First-principles data

crystal  symmetry  system  method  remark  result  lab value
CHfOZr  R3m, No. 160  -  GGA-PBEsol  -  a 3.241 Å; c-axis lattice parameter 16.03 Å  -
NbO₄W  Cm, No. 8  nanosheet, 1-layer-thick film  PBE+D3(BJ)  -  ⟨d_NN⟩ 2.036 Å; thickness excluding van der Waals radii 2.400 Å; a 2.892 Å; b 5.030 Å  -
Rh2Cu  I4/mcm  (101) surface, 7.3 Å film  GGA-PBE  -  vacuum work function 4.55 eV  -
GeSiO4  I41md  (110) surface, 8.6 Å film  MACE-MPA-0+D3(BJ) (machine-learned potential)  -  γ_surf 1.36 J/m2  -
AlCu₅  P2/m, No. 10  -  GGA-PBEsol  -  theoretical band gap E_g 0.00 eV  -
bcc Mo  -  substitutional iron impurity, site fraction 1/32  GGA-PBEsol  -  energy of substitution 0.60 eV  -
MnSeO3  Pnma  -  r²SCAN  not the ground state  volume 12.3 Å³ per atom  volume 12.33 Å³/atom (diffraction)
MoP₃TaW  P3m1, No. 156  titanium on the tantalum site, site fraction 1/4  GGA-PBE  -  energy of substitution -0.66 eV  -
AlAsGa₂Sb₂  Imm2, No. 44  (100)-oriented surface, 4.3 Å thick film  PET-OMat-S (machine-learned potential)  -  γ_surf 0.43 J/m2  -
M'-O₄TaY  P2/c, No. 13  nitrogen on the oxygen site (4-fold site), x_N = 6.25%  r²SCAN  -  a 5.088 Å; b 5.478 Å; c-axis lattice parameter 5.371 Å; average distance from the dopant site to its nearest neighbor 1.997 Å; change in cell volume per atom 0.678 %  -
O₃SrTi  R3m, No. 160  -  rigid-ion Morse (force field)  doubtful: this method may have relaxed the cell to another structure than the given one  frequency of the highest optical mode at Γ in the computed cell 858.3 cm^-1  -
BiGeSbTe₄  Pm, No. 6  -  rev-vdW-DF2  -  volume 31.9 Å³ per atom  -